Computed values

| Formula | Space group | Case | Theory | Remark | Result | experiment |
|---|---|---|---|---|---|---|
| trigonal AlIn2AsSb2 | P3m1 | +1.6% equibiaxial strain in (0001), other strain components zero | PBEsol | - | computed electronic band gap 0.00 eV | - |
| triclinic SnRb4O4 | P-1 | - | HSE06@PBE | - | computed electronic band gap 3.70 eV | - |
| alpha-cristobalite silicon dioxide | - | shear strain of +3.38% between the [110] and [001] directions | PBEsol | - | average nearest-neighbor distance 1.619 Å; shortest bond length from Si to its first coordination sphere 1.616 Å; longest Si bond length in the first coordination shell 1.625 Å | - |
| CsK3Cl4 | Pm-3m | -1.6% biaxial strain in the (001) plane | HSE06 | - | computed smallest valence-to-conduction band gap at the same k-point 5.823 eV | - |
| spinel cadmium aluminum oxide | Fd-3m | - | r2SCAN | - | E_form -2.74 eV/atom | formation enthalpy -1917 kJ/mol, or -2.838 eV/atom (298 K, Kubaschewski's thermochemical tables) |
| HfO2 | P42/nmc | - | r2SCAN | - | cell volume per atom 11.1 Å³/atom | HfO2 (P21/c): volume 11.53 Å³/atom (diffraction) |
| tetragonal TiAl2SrO6 | P4/mmm | - | LDA | doubtful: it includes the strain energy of another functional's geometry | E_form -3.17 eV/atom | - |
| rhombohedral NbNaSe3 | R3c | - | PBEsol | without LO-TO splitting | maximum zone-center phonon frequency (no LO-TO splitting) 273 cm^-1 | - |
| SnMoS2Se2 | P3m1 | -0.8% biaxial strain in the (0001) plane | PBE+D3(BJ) | doubtful: the k-mesh, or the interpolation on it, may be too coarse | strain energy 1.731 meV atom⁻¹; half-trace of the in-plane stress tensor (compression negative) -1.194 GPa | - |
| rhombohedral Ni3S2 (nickel subsulphide) | R32 | +1.5% biaxial strain parallel to (0001) | rev-vdW-DF2 | - | cell volume per atom 13.5 Å³/atom | unstrained Ni3S2 (R32): volume 13.60 Å³/atom (diffraction) |
| SnHfSSe3 | - | 2D form, ε_biax = +1.5% in plane | LDA (VWN) | - | computed electronic band gap 0.00 eV | - |
| trigonal SnTe2 (tin ditelluride) | P-3m1 | - | PBE+D3(BJ) | - | calculated density 6.870 g cm⁻³; average nearest-neighbor distance 3.028 Å; length of lattice vector a 4.281 Å; c-axis length 5.693 Å; avg. NN distance at the Te site (3 neighbors) 3.028 Å | - |